Simulation summary

Q: What does r²SCAN give for Ir2Ga2Sn [Pbcn]?
A: The volume is 17 Å³ per atom.

Q: What does r²SCANh give for Y16AgGa15O48 [P-1]?
A: The volume is 11 Å³ per atom.

Q: What does r²SCAN+rVV10 give for GdSb12As10PTe36 [Cm]?
A: The volume is 32 Å³ per atom.

Q: What does r²SCAN give for BaBeO2 [R-3c]?
A: The volume is 15 Å³ per atom.

Q: What does r²SCAN give for Si15O8N14 [Cc]?
A: The volume is 12 Å³ per atom.

Q: What does r²SCAN give for CsLiBa2TiNb2O10 [C2/m]?
A: The volume is 14 Å³ per atom.

Task: estimate the r²SCAN+rVV10 result for Ga17As15 [I-43m].
Answer: volume 23 Å³ per atom

Task: estimate the r²SCAN result for AlSiC2 [P-3m1].
Answer: volume 11 Å³ per atom

Q: What does r²SCAN give for Sc6HfB8N2Cl [R3m]?
A: The volume is 11 Å³ per atom.

Q: What does r²SCAN+rVV10 give for β-MgCl2?
A: The volume is 22 Å³ per atom.
Measurements on it find a volume of 22.68 Å³/atom (diffraction).

Task: estimate the r²SCAN result for Sc4Zr2Ti3Al19 [Pmmm].
Answer: volume 17 Å³ per atom

Q: What does r²SCAN+rVV10 give for WTe4O5F20 [P-1]?
A: The volume is 15 Å³ per atom.

Q: What does r²SCAN give for NaLaTi2O6 [R3]?
A: The volume is 12 Å³ per atom.

Task: estimate the r²SCAN result for ScHf3N4 [P63/mmc].
Answer: volume 12 Å³ per atom

Task: estimate the r²SCAN result for Zr9Sn4N6 [R-3m].
Answer: volume 16 Å³ per atom

Q: What does r²SCAN give for CsTh2Te2S [P-3m1]?
A: The volume is 34 Å³ per atom.